{"formula": "CaPtH2", "sg": "No. 166", "xc": "HSE06", "calculated smallest direct gap [eV]": 1.396}
{"formula": "Cr3N2", "sg": "No. 166", "case": "-1.6% uniaxial deformation along [1-100]", "xc": "r2SCAN", "lattice constant c [Å]": 21.55, "density [g/cm³]": 7.069, "mean distance to the nearest neighbour [Å]": 1.959, "shortest distance from N to its first shell of neighbours [Å]": 1.945, "longest distance from N to its first shell of neighbours [Å]": 2.021, "mean transverse strain [%]": 0.358}
{"formula": "RuNbCN", "sg": "No. 38", "xc": "BEEF-vdW", "volume [Å³/atom]": 11}
{"formula": "TiNiPd2", "sg": "No. 123", "xc": "LDA", "calculated band gap [eV]": 0.0}
{"formula": "GeBr4", "sg": "I-42m", "xc": "HSE06+D3", "volume [Å³/atom]": 39, "experimental value": "GeBr4 (P21/c): volume 34.68 Å³/atom (93 K, diffraction)"}
{"formula": "RbLi7O4", "sg": "P-43m", "xc": "LDA", "hole mass (harmonic mean over directions) [m_e]": 2.277}
{"formula": "In4Ga2As3Sb3", "sg": "No. 156", "case": "+1% [1-100] uniaxial strain, lateral dimensions fixed", "xc": "PBEsol", "lowest optical phonon at the zone centre (negative if imaginary) [cm⁻¹]": 24.06}
{"formula": "Ta2W2Cu", "sg": "No. 139", "xc": "r2SCAN", "volume [Å³/atom]": 16}
{"formula": "PdIn2", "sg": "No. 140", "case": "+0.8% (100) biaxial strain", "xc": "r²SCAN+rVV10+SOC", "density of states within about 0.2 eV of the Fermi level [states/eV per atom]": 0.360}
{"formula": "V3Li", "sg": "No. 65", "xc": "HSE12s", "calculated band gap [eV]": 0.0}
{"formula": "Cd3In2GaBi3S3", "sg": "Cm", "xc": "PBEsol", "volume [Å³/atom]": 30}
{"formula": "Ag3NbSe2Te2", "sg": "Cmm2", "xc": "DD-r²SCANH", "calculated band gap [eV]": 2.0}
{"formula": "AgGaGeSe4", "sg": "I-4", "case": "+2.4% uniaxial strain along [100], other dimensions held", "xc": "GW (G0W0 from HSE06)", "calculated smallest direct gap [eV]": 2.525, "experimental value": "unstrained Ag0.5Ga0.5Ge0.5Se2 (alloy, I-42d): band gap 1.85 eV (optical absorption)"}
{"formula": "Hf2GaSb3", "sg": "P-4m2", "case": "at 3 GPa", "xc": "r2SCAN", "density of states within about 0.2 eV of the Fermi level [states/eV per atom]": 0.328}
{"formula": "ordered Ga0.6In0.4P0.8Sb0.2", "sg": "No. 8", "case": "cell parameters taken from Ga3In2As4Sb", "xc": "r2SCAN", "mean distance to the nearest neighbour [Å]": 2.494, "mean distance from the P site to its 4 nearest neighbours [Å]": 2.529}
{"formula": "Y4PNS2", "sg": "No. 10", "xc": "OFR2", "volume [Å³/atom]": 19}
{"formula": "Ca2PbBr6", "sg": "No. 12", "case": "+1.2% (001) biaxial strain", "xc": "rVV10", "remark": "without LO-TO splitting", "highest zone-center phonon [cm-1]": 219}
{"formula": "In4AlNSb4", "sg": "No. 160", "xc": "PET-MAD-S 1.6 (machine-learned potential)", "remark": "without LO-TO splitting", "highest zone-center phonon [cm-1]": 533}
{"formula": "Ti2V2N3", "sg": "No. 12", "xc": "PBEsol", "remark": "without LO-TO splitting", "highest zone-center phonon [cm-1]": 688}
{"formula": "Na2CaCl4", "sg": "No. 12", "xc": "evGW0@r²SCAN", "calculated band gap [eV]": 8.6}
{"formula": "HfWCu4", "sg": "No. 216", "xc": "HSE06", "magnetic moment [μB/atom]": 0.6}
{"formula": "PbSbTe3", "sg": "No. 11", "xc": "r²SCAN+rVV10", "remark": "without LO-TO splitting", "highest zone-center phonon [cm-1]": 149}
{"formula": "RbCd3ZnPAs2", "sg": "No. 25", "xc": "r²SCANh", "calculated band gap [eV]": 1.0}
{"formula": "CaScZnGa", "sg": "No. 216", "xc": "r2SCAN", "volume [Å³/atom]": 21}